DFT results

rock salt cesium bromide by DFT-PBEsol => atomic volume 46 Å3/atom
MgCd$_{2}$S$_{3}$ (Imm2) by SCAN => atomic volume 24 Å3/atom
Eu$_{2}$Pd$_{2}$Al (Fdd2) by PBE+U => net spin moment 2.9 Bohr magnetons per atom
wurtzite magnesium telluride (P6$_{3}$mc), (10$\bar{1}$0) biaxial strain, ε = +3% by GW (G0W0@PBE) => calculated bandgap energy 3.4 eV; vs measured: unstrained MgTe (β, wurtzite, P63mc): band gap = 3.49 eV (direct)
AuCu3-type ScIn$_{3}$ (Pm$\bar{3}$m), -2.4% [111] uniaxial strain by DFT-PBE => near-Fermi-level density of states (DOS, window half-width ≈ 0.2 eV) 0.496 states/eV per atom
Ti (titanium) (P6/mmm) by DFT (LDA) => atomic volume 16 Å3/atom; vs measured: Ti (P63/mmc): volume = 17.64 Å³/atom (diffraction)
InGa$_{4}$As$_{5}$ (R3m), uniaxial ε_[1$\bar{1}$00] = +1.6%, ε$_{⊥}$ = 0 by DFT-PBE => average nearest-neighbor distance 2.510 Å, d$_{min}$(Ga–first shell) 2.487 Å, maximum distance from Ga to its first-shell neighbors 2.543 Å
LiOsPb$_{2}$O$_{6}$ (Fm$\bar{3}$m) by DFT-PBE => calculated bandgap energy 0.0 eV
SnCdTe$_{2}$ (R3m) by HSE06@PBE (remark: doubtful: the step to a band edge, which was taken from another method's bands, may not hold here) => calculated bandgap energy 0.3 eV
MgCdSn$_{2}$P$_{4}$ (I$\bar{4}$), (001) biaxial strain, ε = +1% by PET-OMat-S (machine-learned potential) => atomic volume 26 Å3/atom
Ti$_{2}$SSe$_{3}$ (P3m1) by DFT (LDA) (remark: doubtful) => near-Fermi-level density of states (DOS, window half-width ≈ 0.2 eV) 0.336 states/eV per atom
AlBNSb (P$\bar{6}$m2) by PBE+D3(BJ) => density ρ 3.765 g/cm³, average nearest-neighbor distance 2.004 Å, cell parameter a 3.470 Å, unit-cell parameter c 7.338 Å, average distance from the Sb site to its 3 nearest neighbors 2.004 Å
SiGe2N4 (P21/m), +3% shear strain between [001] and [010] by HSE06@PBE => calculated bandgap energy 4.1 eV
Al$_{2}$SeTe$_{2}$ (R$\bar{3}$m) by DFT (LDA) => formation energy -0.5 eV/atom
Hf$_{2}$ZrGeO$_{8}$ (P2) by DFT (r2SCAN) => calculated min. direct gap 4.416 eV
alpha-diplatinum silicide, (110) biaxial strain, ε = +0.8% by DFT-PBE => cell parameter a 3.976 Å, unit-cell parameter c 6.068 Å, density ρ 14.48 g/cm³, average nearest-neighbor distance 2.501 Å, d$_{min}$(Si–first shell) 2.501 Å, maximum distance from Si to its first-shell neighbors 2.501 Å; vs measured: unstrained Pt2Si (I4/mmm): a = 3.933, c = 5.91 Å; unstrained Pt2Si (α, ZrH2 type, I4/mmm): density = 15.196 g/cm³ (at 34 at.% Si, X-ray density)
LuNbO$_{4}$ (lutetium niobate) (P$\bar{4}$m2), keeping the ScNbO$_{4}$ lattice by revPBE => calculated bandgap energy 1.3 eV
Au$_{3}$Ge (Fm$\bar{3}$m), at a pressure of 10 GPa by DFT-PBEsol => near-Fermi-level density of states (DOS, window half-width ≈ 0.2 eV) 0.171 states/eV per atom, mean Fermi speed 12.33 10⁵ m/s
GaAlN$_{2}$ (P3m1), P3m1-ordered, unlike-pair fraction 50% by PET-OMAD-S (machine-learned potential) => atomic volume 11 Å3/atom
Tl2SnCl6 (Fm-3m) by WC => calculated bandgap energy 2.4 eV
GeSi$_{3}$O$_{8}$ (P321), P321-ordered, unlike-pair fraction 50% by MACE-MPA-0+D3(BJ) (machine-learned potential) => atomic volume 16 Å3/atom
half-Heusler titanium nickel tin, (001) biaxial strain, ε = +2.25% by rev-vdW-DF2 => atomic volume 18 Å3/atom; vs measured: unstrained TiNiSn (F-43m): volume = 17.44 Å³/atom (diffraction)
AgCuIn2 (P3m1) by MACE-MPA-0 (machine-learned potential) => lowest zone-centre optic mode frequency (negative when imaginary) 38.89 cm-1
CsSrFeO$_{3}$ (Cmce) by PBE+U => net spin moment 0.0 Bohr magnetons per atom